Ba2HfO4 in I4/mmm
functional: DFT (r2SCAN)
formation energy: -3.42 eV/atom

TeO2 in Pbcn
functional: DFT (r2SCAN)
formation energy: -1.06 eV/atom
expt.: TeO2 (P43212): formation enthalpy -322.7 kJ/mol (298.15 K)

Mo2C in P6_3/mmc
functional: DFT (r2SCAN)
formation energy: 0.27 eV/atom
expt.: Mo2C (phase not stated): formation enthalpy -10.9 kcal/mol (298 K)

LiICl2 in R-3m
functional: r2SCAN+rVV10
formation energy: -1.11 eV/atom

HfCu2 in I4/mmm
functional: DFT (r2SCAN)
formation energy: -0.12 eV/atom

orthorhombic Ag2CrO4
functional: r2SCAN+rVV10
formation energy: -1.19 eV/atom
expt.: formation enthalpy -712 kJ/mol (298 K)

TcPtB in R-3m
functional: DFT-PBEsol
formation energy: -0.30 eV/atom

La2Ni2AsP in P-6m2
functional: DFT (r2SCAN)
formation energy: -1.22 eV/atom

HoMgO3 in Pnma
functional: DFT (r2SCAN)
formation energy: -2.93 eV/atom

BNH2 in R3m
functional: r2SCAN+rVV10
formation energy: -0.67 eV/atom

Ca2AsI in R-3m
functional: r2SCAN+rVV10
formation energy: -1.65 eV/atom

Rb3KPd2O4 in Pmm2
functional: DFT (r2SCAN)
formation energy: -1.13 eV/atom

Na2(NO3)(OH) in Cm
functional: r2SCAN+rVV10
formation energy: -1.18 eV/atom

Ni3InSnS2 in R-3m
functional: DFT (r2SCAN)
formation energy: -0.45 eV/atom

NaSrAsTe3 in P1
functional: r2SCAN+rVV10
formation energy: -0.92 eV/atom

CaB2O4 in C2
functional: r2SCAN+rVV10
formation energy: -2.94 eV/atom
expt.: CaB2O4 (Pbcn): formation enthalpy -2031 kJ/mol (298 K)